Formula; Space group; Case; Theory; Remark; Result; measured
Zr₂PbC MAX phase; -; -; r²SCAN; -; formation energy from the elements -0.80 eV per atom; -
orthorhombic HfZr₂N₄; Cmcm; calcium in an interstitial position; r²SCAN; -; "partial atomic volume of a single added Ca atom 23.3 Å³; change in total magnetic moment of the cell on adding one Ca atom 0.00 Bohr magnetons"; -
monoclinic AuGaTe; P2₁/c; -; r²SCAN; -; "crystal density 8.44 g/cm³; energy above the convex hull of competing phases 17 meV/atom; atomisation energy per atom 3.11 eV per atom"; -
Rb2AgIn7; P4mm; (104) surface; r²SCAN; -; E_surf 0.49 J m⁻²; -
gurimite (Ba₃V₂O₈); -; (0001) slab; r2SCAN+rVV10; -; "electron affinity χ from a semilocal functional 0.55 eV; semilocal ionisation potential IP = E_vac − EV 4.75 eV"; -
orthorhombic Cu₂GeS₃; Imm2; -; HSE06; -; "calculated smallest valence-to-conduction band separation at the same k-point 0.75 eV; calculated band gap including spin-orbit coupling 0.75 eV; crystal density 4.39 g/cm³; energy above the convex hull of competing phases 6 meV/atom"; "Cu2GeS3 (Cc): band gap 1.65 eV (powder, 295 K, quantum-efficiency edge); Cu2GeS3 (tetragonal): density 4.45 g/cm³"
monoclinic Ag₈In₇TcTe₈Se₈; C2; (110) slab; r²SCAN; may be polar; E_surf 0.34 J m⁻²; -
triclinic C₅H₇ON₃S·3H₂O; P1̄; boron substitutional on carbon; the study of a defect (r2SCAN+rVV10, along one configuration coordinate); -; "defect luminescence FWHM at 300 K 0.69 eV; defect electron-phonon coupling strength (Huang-Rhys S) 3.6"; -
orthorhombic La₄Sb₃O₄; Amm2; -; r2SCAN+rVV10; -; formation energy from the elements -2.72 eV per atom; -
rhombohedral Rb₄MgCl₆; R3̄c; gap: HSE06, wavelength: 589, thickness: 500; r2SCAN+rVV10; -; calculated Kane energy parameter of the lowest vertical band-to-band transition 3.87 eV; -
tetragonal Cu₁₆Fe₇InSn₈Se₃₂; I4̄2m; -; r²SCAN; -; formation energy from the elements -0.36 eV per atom; -
rhombohedral La₃YO₆; R3̄; calcium substitutional on lanthanum; derived from HSE06, and from the study of a defect (r2SCAN, against HSE06's band edges, with one trapped carrier's self-interaction removed); -; energy separation between the dopant's acceptor level and the closer band edge 0.88 eV; -
trigonal SrCa₂O₃; P3̄m1; carbon in an interstitial position; r2SCAN, against HSE06's band edges; -; "donor CTL below the CB minimum 2.52 eV; acceptor level above the VBM 3.70 eV; distance of the deepest charge transition level from the closer band edge 2.48 eV"; -
monoclinic Ag₂Al₂TeSe₃; C2; -; HSE06; -; "calculated smallest valence-to-conduction band separation at the same k-point 2.18 eV; calculated band gap including spin-orbit coupling 2.09 eV"; -
monoclinic Ag₂SiF₆; C2/m; -; r2SCAN+rVV10; -; "crystal density 5.36 g/cm³; energy above the convex hull of competing phases 6 meV/atom; atomisation energy per atom 4.32 eV per atom"; -
sinoite (Si₂ON₂); -; -; HSE06; -; average volume per atom 11.9 Å3/atom; volume 11.81 Å³/atom (diffraction)
tetragonal Ba₃Ta₄O₁₂; P4/mmm; -; r²SCAN; -; formation energy from the elements -3.21 eV per atom; -
Mg2C; Fm-3m; no spin; r²SCAN; -; calculated smallest valence-to-conduction band separation at the same k-point 1.96 eV; -
rhombohedral La₃Ir₂; R3̄; (101̄1) slab; PBEsol; -; E_surf 0.84 J m⁻²; -
cubic Y₄Ge₃; I4̄3d; -; PBEsol; -; "crystal density 5.71 g/cm³; energy above the convex hull of competing phases -10 meV/atom; DOS(EF) 0.09 per eV per atom"; -
Ge3Sb4O12; I-43d; (332) surface; r²SCAN; perhaps lowered by a distortion; E_surf 0.90 J m⁻²; -
NaCl-type BaTe; -; -; derived from HSE06, and from the study of doping limits (r2SCAN+rVV10, against HSE06's band edges); -; width of the Fermi-level window between the doping limits 4.11 eV; -
rhombohedral Bi₃Sb; R3m; -; r2SCAN+rVV10; -; formation energy from the elements 0.00 eV per atom; -
monoclinic PbCu₃Ni₄V₁₆O₄₈; C2; -; r²SCAN; -; bulk modulus K 65 GPa; -